Compound, Space group, Case, Method, Remark, Result, expt.
FeCoRuGe, R3m, -, DFT (r2SCAN), -, N(E) within ~0.4 eV of E_F 0.274 states/eV per atom; electron spin polarization in an energy window around E_F 50.30 %; highest spin moment of any atom 3.161 μ_B, -
Cs3NbSe2Te2, Fmm2, -, HISS, -, calculated band gap 2.62 eV, -
HgZnSeTe, C2, "P1 ordering, 50% unlike pairs", MACE-MPA-0+D3(BJ) (machine-learned potential), -, mean atomic volume 28.7 Å3/atom, -
InAl3S4, P63mc, biaxially strained by +2% in the (0001) plane, HSE06+D3, -, mean atomic volume 23.9 Å3/atom, -
MgRuCuZn, Pmmm, "+3.6% (001) biaxial strain, out-of-plane dimension fixed", DFT (r2SCAN), -, average distance from each atom to its closest neighbor 2.684 Å; shortest Zn–neighbor distance in the first coordination shell 2.684 Å; maximum distance from Zn to its first-shell neighbors 2.896 Å, -
ZrMoS4, C2/m, -, r²SCAN+rVV10, doubtful: it includes the strain energy of another functional's geometry, E_f -1.21 eV atom⁻¹, -
Ti3VSe3Te5, P3m1, -, rev-vdW-DF2, -, N(E) within ~0.4 eV of E_F 0.659 states/eV per atom; electron spin polarization in an energy window around E_F -3.49 %; highest spin moment of any atom 0.851 μ_B, -
Sc5C3N, P63mc, -, DFT-PBEsol, without LO-TO splitting, top zone-centre optical mode 630 cm^-1, -
Sc3CoCu2, P4/mmm, at the lattice parameters of Sc3CoAu2, vdW-DF-C09, -, calculated band gap 0.00 eV, -
ZrPt2S2Se4, P3m1, -, vdW-DF, doubtful: the gap is so narrow that the bands may be crossed or inverted, calculated smallest valence-to-conduction band gap at the same k-point 0.689 eV, -
LiCrS2, C2/m, -, PET-OMat-S (machine-learned potential), -, mean atomic volume 15.9 Å3/atom, LiCrS2 (P-3m1): volume = 15.57 Å³/atom (diffraction)
ZnCuMo2O8, P-1, under 8 GPa, DFT-PBEsol, -, net magnetic moment μ 0.06 Bohr magnetons per atom, -
TlGaF6, R-3, at the lattice parameters of InGaF6, hybrid DFT (HSE06), -, electron band mass 0.55 mₑ, -
TiCr2RuC2, P63/mmc, -, HSEsol, "doubtful: the cells may be in different spin or electronic states, so their differences needn't come from the stated change", mean atomic volume 10.0 Å3/atom, -
Ca5B3O9F, Cm, -, MS1, doubtful, harmonic mean of the directional hole effective masses 3.199 mₑ, -
CdSn3O4, I4mm, -, MACE-MPA-0+D3(BJ) (machine-learned potential), -, mean atomic volume 17.9 Å3/atom, -
BaRuPF, P4/nmm, under uniaxial strain of +2% in the [100] direction, WC, -, N(E) within ~0.2 eV of E_F 0.320 states/eV per atom, -
Ti5RuFe4, P4/mmm, under uniaxial strain of +2.4% in the [110] direction, DFT (r2SCAN), -, mean atomic volume 13.2 Å3/atom, -
Sr2Nb3O8, C2/m, -, PBEsol+DMFT, -, long-time d-shell moment in the paramagnet (maximum over sites) 0.396 μ_B; maximum instantaneous local moment of a d shell 1.443 μ_B; quasiparticle mass renormalization 1.383, -
CrCoPd6, P4/mmm, -, DFT-PBEsol, not the ground state, isotropic aggregate V_S 2.598 km s⁻¹; Debye temperature from elastic constants 360.0 K, -
Pt3Cu2, R-3m, -, DFT-PBEsol, -, lowest q = 0 optical phonon frequency ν_opt (minus sign if imaginary) 46.88 cm^-1, -
MoFeB2, Pnma, -, DFT (r2SCAN), -, mean atomic volume 9.2 Å3/atom, -
In2BiSbO8, Immm, -, revTPSS, -, calculated band gap 0.00 eV, -
Hf2SnV2S10, P-3m1, -, DFT (LDA), doubtful: it includes the strain energy of another functional's geometry, E_f -1.10 eV atom⁻¹, -
C9H4BrN3S2, P21/c, -, r²SCAN+D3(BJ), -, E_f 0.07 eV atom⁻¹, -
TaNbInB, P-3m1, -, MACE-MPA-0 (machine-learned potential), -, Hill-averaged shear modulus G_H 71.03 GPa; VRH Young's modulus 183.5 GPa; elastic constant C11 240.3 GPa; elastic constant C12 104.0 GPa; elastic constant C13 102.3 GPa; elastic constant C33 226.3 GPa, -
Ni7Ag, Fm-3m, -, DFT-PBEsol, -, E_f 0.15 eV atom⁻¹, -
YIrAgAl5, C2/m, under uniaxial strain of -2% in the [010] direction, r²SCAN+D3(BJ), -, mean atomic volume 17.7 Å3/atom, -
Ac2SiBr2, P-3m1, -, TASK, -, electron band mass 0.43 mₑ, -
MoCo2CuAl4, R-3m, -, DFT (LDA), -, N(E) within ~0.2 eV of E_F 0.788 states/eV per atom, -
Hf3Co8Cu, R3m, -, MACE-MPA-0 (machine-learned potential), -, elastic constant C44 53.30 GPa; Poisson's ratio (Voigt–Reuss–Hill average) 0.347; longitudinal wave velocity of the polycrystalline aggregate 4.762 km s⁻¹; isotropic aggregate V_S 2.304 km s⁻¹; Debye temperature from elastic constants 326.6 K, -
ZnYGaSe2Te2, C2, -, DFT (LDA), -, electron band mass 0.55 mₑ, -